Calculated properties

KTlIn2ICl3 (Pm, No. 6)
functional: PBEsol
effective mass of electrons: 0.65 mₑ

Ba3Mg2Cu2Sb4 (P-3m1, No. 164)
functional: LDA
remark: doubtful: the gap is so narrow that the bands may be inverted
effective mass of electrons: 0.48 mₑ

InGe2Te3 (Immm), +3% biaxial strain in the (001) plane
functional: PBEsol
mean atomic volume: 28 A^3/atom

C8H6N2S6 (P2_1/c, No. 14)
functional: mTASK
hole conductivity effective mass (directional harmonic mean): 1.431 mₑ

InTe, 2D sheet
functional: r²SCAN+D3(BJ)
conduction band minimum below the vacuum level: 3.8 eV

CaMg2CdTe3Se (Cmcm, No. 63)
functional: HSE06
energy relative to the Immm ordering: 1.182 meV per atom

Hf2Ga2C (R-3m)
functional: PET-MAD-S 1.6 (machine-learned potential)
lowest zone-center optical phonon frequency (negative if imaginary): 71.76 cm-1

Mn2AlB2 MAB phase (Cmmm, No. 65)
functional: LDA (VWN)
DOS near EF (about ±0.2 eV): 0.615 states/eV per atom
spin polarization near EF: 13.22 %
highest spin moment of any atom: 0.286 μB
expt.: ordered moment = 0.71 μB (for Mn, 1.6 K, neutron powder diffraction)

SnH3BCl5NSi (P2_1/m, No. 11)
functional: B3LYP
calculated minimum direct energy gap: 6.786 eV

TiIr (P4/mmm), -1.6% uniaxial strain along [001]
functional: HSE12s+SOC
DOS near EF (about ±0.2 eV): 0.616 states/eV per atom
mean Fermi velocity ⟨vF⟩: 5.321 10⁵ m/s
axial stress under uniaxial loading (tensile positive): -4.834 GPa

FeO (I4/mmm)
functional: PBEsol+DMFT
remark: not the ground state
calculated E_gap: 2.5 eV

Al4P3Bi (I-42m, No. 121)
functional: SOGGA11
C33: 103.7 GPa
C44: 44.78 GPa
ν_VRH: 0.303
polycrystalline P-wave velocity: 5.685 km/s
S-wave velocity of the polycrystalline material: 3.021 km/s
elastic Debye temperature θD: 355.1 K

Fe2ZnAl (I4/mmm, No. 139), FM ordering
functional: PBEsol
mean atomic volume: 12 A^3/atom

Ba2ZnO3 (Immm)
functional: rigid-ion Morse (force field)
mean atomic volume: 17 A^3/atom
expt.: Ba2ZnO3 (C2/c): volume = 17.36 Å³/atom (diffraction)

AgBC4PN3 (R3m, No. 160)
functional: HSE06
remark: doubtful
hole conductivity effective mass (directional harmonic mean): 2.607 mₑ

In2Al5P5Sb2 (R3m, No. 160), uniaxial strain ∥ [11-20]: -3%
functional: HSE06
unit cell dimension a: 4.091 Å
c-axis lattice parameter: 70.80 Å
density: 3.782 g/cm^3
nearest-neighbor distance averaged over all atoms: 2.449 Å
minimum distance from P to its nearest neighbors: 2.352 Å
maximum distance from P to its first-shell neighbors: 2.560 Å